We ran MS2 on lead metasilicate (space group Pm$\bar{3}$m) and found that its average volume per atom is 10.2 Å³ per atom. Experiment gives PbSiO3 (P2/c) a volume of 14.93 Å³/atom (diffraction).
We ran HSE06@PBE on GeSiO$_{4}$ (space group P$\bar{4}$2$_{1}$m) (+0.8% (100) biaxial strain) and found that its calculated band-gap energy is 4.80 eV.
When Hf$_{2}$PbSrO$_{6}$ (space group Imm2) is calculated with r²SCAN, the electron band mass is 0.47 m_0.
When strontium iodide (space group R$\bar{3}$m) is calculated with DFT-LDA, the bulk modulus is 17 GPa.
We ran r²SCAN+rVV10 on Ge2Si3C7 (space group Amm2) (at 1 GPa) and found that its unit cell dimension a is 6.573 Å, its unit-cell edge length b is 2.917 Å, its c lattice constant is 16.48 Å, its mass per unit volume is 3.296 g/cm3, its average nearest-neighbor distance is 1.618 Å and its shortest center-to-vertex distance in the Ge coordination polyhedron is 1.780 Å.
When SrCaNI (space group P63mc) is calculated with DFT-LDA, the average volume per atom is 23.0 Å³ per atom.
We ran HSE on TaVMoGa4 (space group I-4m2) and found that its average volume per atom is 15.1 Å³ per atom.
We ran HSE on IrCoTa (space group P6$_{3}$/mmc) and found that its average volume per atom is 13.6 Å³ per atom.
We ran MACE-MPA-0 (machine-learned potential) on MnMoV$_{3}$Ti$_{3}$ (space group R$\bar{3}$) and found that its c$_{44}$ is 32.47 GPa and its Poisson's ratio (Hill) is 0.376.
We ran r²SCAN on NbMgSr$_{2}$O$_{6}$ (space group C2/m) and found that its average volume per atom is 12.8 Å³ per atom.
We ran MS-PBEl on Pt$_{5}$Ta$_{4}$ (space group I4/mmm) and found that its DOS within ~0.2 eV of E$_{F}$ is 0.950 states/eV per atom.
We ran GGA-PBEsol on Si$_{3}$Ge$_{2}$Sn (space group I$\bar{4}$m2) (remark: without LO-TO splitting) and found that its highest optical phonon frequency at Γ is 451 cm⁻¹.
We ran LAK on AlGaN$_{2}$ (space group Cm) (remark: doubtful: it includes the strain energy of another functional's geometry) and found that its formation energy per atom is -1.14 eV/atom.
We ran MS1 on Al5NAs2Sb2 (space group R3m) (on the lattice of Ga5NAs2Sb2) and found that its calculated band-gap energy is 0.00 eV.
We ran r²SCAN+rVV10 on In$_{2}$WOF$_{5}$ (space group I4mm) (P = 12 GPa) and found that its DOS within ~0.2 eV of E$_{F}$ is 0.566 states/eV per atom.
When Ni4AgCu (space group Amm2) is calculated with HSE (remark: doubtful), the average volume per atom is 13.1 Å³ per atom.
When Li$_{2}$SiS$_{2}$Se (space group Imm2) is calculated with HSE, the calculated band-gap energy is 3.04 eV.
We ran GGA-PBEsol on CuAlSSe (space group I212121) (+2% biaxial strain in the (010) plane) (remark: doubtful: it relaxed to a cell whose proportions differ from the given one's by over 8%) and found that its average volume per atom is 20.0 Å³ per atom.
When C6H6N4O2 (space group P-1) (at 4 GPa) is calculated with HSE06+D3, the unit cell dimension a is 4.824 Å, the unit-cell edge length b is 6.770 Å, the c lattice constant is 9.466 Å, the mass per unit volume is 1.924 g/cm3, the average nearest-neighbor distance is 1.150 Å and the shortest center-to-vertex distance in the N coordination polyhedron is 1.011 Å. Experimentally, C6H6N4O2 (P-1) has a = 5.025, b = 7.098, c = 10.12 Å (single crystal, 153 K, single-crystal diffraction, on the paper's own axes).
We ran OFR2 on U2TlSe6 (space group Immm) and found that its DOS within ~0.2 eV of E$_{F}$ is 0.836 states/eV per atom, its near-E$_{F}$ spin polarization is 87.86 % and its largest atomic spin magnetic moment is 1.853 μ_B.
When C$_{6}$H$_{3}$Cl$_{3}$ (space group C2/c) (-0.8% (001) biaxial strain) is calculated with HSE06+D3, the distance from hydrogen to the furthest atom in its first coordination sphere is 1.082 Å and the ε$_{⊥}$ (normal to the (001) plane) is 0.742 %.
We ran r²SCAN on CoFe$_{7}$ (space group R$\bar{3}$m) and found that its formation energy per atom is -0.06 eV/atom.
We ran r²SCAN+D4 on C$_{2}$H$_{9}$N$_{4}$O$_{4}$P (space group Cc) (P = 3 GPa) and found that its electron band mass is 3.69 m_0.
We ran r²SCAN on Pd$_{6}$NbTa (space group P$\bar{6}$m2) (+1% (11$\bar{2}$0) biaxial strain) and found that its ε$_{⊥}$ (normal to the (11$\bar{2}$0) plane) is -0.735 %.